PET-MAD-S 1.6 (machine-learned potential) run on tetragonal Zn2GeS4 in I-42m finished: volume = 21.3 Å³/atom
PBE run on cubic ZrNi2 in Fd-3m, neutral Zr monovacancy (V(Zr)), 24-atom cell, Ni-rich finished: formation energy E_f = -0.75 eV
LDA run on orthorhombic ordered Ga0.25Al0.75N in C222, neutral Al monovacancy (V(Al)) (site 2 of 2), under -2.4% of biaxial strain in the (110) plane ({100} on the underlying cubic axes), 32-atom cell, from the pure elements (remark: doubtful: it includes the strain energy of another functional's geometry) finished: formation energy E_f = 8.93 eV
PBEsol run on Cd3ZnTe3Se in Amm2 finished: volume = 31.1 Å³/atom
PBEsol run on L12 AlFe3 in Pm-3m, (111) surface plane, 8.3 Å film finished: avg. NN distance r_NN = 2.470 angstrom, slab thickness between the outermost nuclei = 6.629 angstrom, minimum interatomic distance = 2.446 angstrom
LDA run on trigonal PtCuAl3 in P3m1, (11-20) surface plane, 4.2 Å film finished: density of states N(E) averaged over approximately E_F ± 0.2 eV = 0.404 states/eV per atom
HSE06 run on rock-salt barium sulphide in Fm-3m, (110) surface plane, 20.2 Å film finished: computed band gap = 2.54 eV; vs lab value: bulk BaS (Fm-3m): band gap 3.88 eV
PBEsol run on orthorhombic TiGeSi in F222, (110) surface plane, 8.4 Å film finished: surface energy γ = 2.14 J m-2
MACE-MPA-0 (machine-learned potential) run on Pb2SnCd2S5 in R3m finished: volume = 23.9 Å³/atom
LDA (VWN) run on monoclinic HfVS4 in P2/m finished: density of states N(E) averaged over approximately E_F ± 0.2 eV = 0.559 states/eV per atom, spin polarization near E_F = 58.74 %, maximum spin magnetic moment on a single atom = 0.829 μB
LDA run on tetragonal gallium(III) antimonide in I-4m2, (100) surface plane, 13.6 Å film finished: density of states N(E) averaged over approximately E_F ± 0.2 eV = 0.428 states/eV per atom
vdW-DF-cx run on rhombohedral lithium aluminum disulfide in R3m, (11-20) surface plane, 5.6 Å film finished: computed band gap = 1.95 eV